{"formula": "CuAl", "sg": "R-3m", "xc": "r²SCAN", "near-Fermi-level density of states (DOS, window half-width ≈ 0.2 eV) [states/eV per atom]": 0.309, "Fermi velocity averaged over the Fermi surface [10⁵ m/s]": 9.381}
{"formula": "B2AsSb", "sg": "R3m", "case": "+1.5% uniaxial strain along [0001]", "xc": "GGA-PBEsol", "a-axis lattice constant [Å]": 3.534, "unit-cell edge length c [Å]": 17.63, "density [g cm⁻³]": 5.703, "average nearest-neighbor distance ⟨dNN⟩ [Å]": 2.124, "d_min(B–first shell) [Å]": 2.071, "maximum distance from B to its first-shell neighbors [Å]": 2.298}
{"formula": "CdTi", "sg": "P4/nmm", "case": "+3% biaxial strain in the (001) plane", "xc": "vdW-DF-C09", "remark": "doubtful", "strain-induced change in total energy [meV/atom]": 13.43}
{"formula": "C15 Mo2Zr", "xc": "PET-OMat-S (machine-learned potential)", "mean atomic volume [A^3/atom]": 18.4, "lab value": "volume = 18.15 Å³/atom (diffraction)"}
{"formula": "Al2BAs3", "sg": "P3m1", "case": "+3.6% shear strain between [1-100] and [0001]", "xc": "HSE06@PBE", "theoretical bandgap energy [eV]": 1.12}
{"formula": "chalcopyrite zinc silicon arsenide", "sg": "I-42d", "xc": "PET-OMAD-S (machine-learned potential)", "remark": "without LO-TO splitting", "maximum zone-center phonon frequency (no LO-TO splitting) [cm-1]": 388}
{"formula": "Tl3Ca", "sg": "Pm-3m", "xc": "PET-OMAD-S (machine-learned potential)", "remark": "without LO-TO splitting", "maximum zone-center phonon frequency (no LO-TO splitting) [cm-1]": 143}
{"formula": "CuScS2", "sg": "P3m1", "case": "+1.6% uniaxial strain along [0001]", "xc": "GGA-PBEsol", "lowest ω_opt(Γ) (< 0 if imaginary) [cm-1]": 106.4, "mean κ_lat (T = 300 K) [W m⁻¹ K⁻¹]": 4.895, "300 K lattice thermal conductivity (LTC) transverse to the c axis [W m⁻¹ K⁻¹]": 5.292, "lattice contribution to the c-axis thermal conductivity at 300 K [W m⁻¹ K⁻¹]": 4.102, "lattice thermal conductivity (κxx + κyy + κzz)/3 at 300 K with one isotope per element [W m⁻¹ K⁻¹]": 4.916}
{"formula": "NiAsSe", "sg": "P213", "xc": "DFT-LDA", "near-Fermi-level density of states (DOS, window half-width ≈ 0.4 eV) [states/eV per atom]": 0.468}
{"formula": "BaMg2Sb2", "sg": "P-3m1", "xc": "GGA-PBEsol", "remark": "without LO-TO splitting", "maximum zone-center phonon frequency (no LO-TO splitting) [cm-1]": 237}
{"formula": "fcc copper", "case": "at 6 GPa", "xc": "PET-OMAD-S (machine-learned potential)", "bulk modulus K [GPa]": 183, "lab value": "Cu (fcc, Fm-3m) at ambient pressure: bulk modulus = 140 GPa"}
{"formula": "B3N2P", "sg": "Imm2", "xc": "PBE+D3(BJ)", "conduction-band effective mass [m₀]": 0.33}
{"formula": "zinc-blende gallium(III) arsenide", "sg": "F-43m", "xc": "PBEsol on HSE06 bands with spin–orbit coupling", "electron mobility averaged over all directions at 300 K [cm²/(V s)]": 9119, "electron mobility along the stress direction at 300 K [cm²/(V s)]": 9119, "average electron mobility perpendicular to the stress at 300 K [cm²/(V s)]": 9119, "μp at 300 K (isotropic average) [cm²/(V s)]": 402.1, "μp (∥ stress, 300 K) [cm²/(V s)]": 402.1, "average hole mobility perpendicular to the stress at 300 K [cm²/(V s)]": 402.1, "lab value": "electron mobility = 9000 cm²/(V s) (295 K, Hall mobility), hole mobility = 450 cm²/(V s) (295 K, Hall mobility)"}
{"formula": "cubic titanium dihydride", "case": "at 3 GPa", "xc": "GGA-PBEsol", "mean atomic volume [A^3/atom]": 6.9, "lab value": "TiH2 (Fm-3m) at ambient pressure: volume = 7.42 Å³/atom (diffraction)"}
{"formula": "ordered Zn0.5Cd0.5Te", "sg": "P-4m2", "xc": "GGA-PBEsol", "mean atomic volume [A^3/atom]": 31.0}
{"formula": "antifluorite dipotassium oxide", "xc": "r²SCAN", "lowest ω_opt(Γ) (< 0 if imaginary) [cm-1]": 160.4}